Simulation summary

crystal & space group & system & theory & result & expt. \\
\hline
rutile GeO$_{2}$ & P4$_{2}$/mnm & - & DFT (PBE) & volume 9.8 Å³ per atom & volume 9.26 Å³/atom (diffraction) \\
Hf$_{4}$PtCd & C2/m & (100) surface, 5.6 Å thin film & DFT (r2SCAN) & work function 3.90 eV & - \\
Ga2AlN3 & Imm2 & (010) surface, 19.1 Å film & DFT (r2SCAN) & theoretical smallest direct gap 2.608 eV & Ga2AlN3 (alloy, P63mc): band gap 4.09 eV (film, photoluminescence peak) \\
Ti$_{7}$WC$_{4}$ & R3m & - & optB88-vdW & density of states within about 0.4 eV of the Fermi level 0.645 states/eV per atom & - \\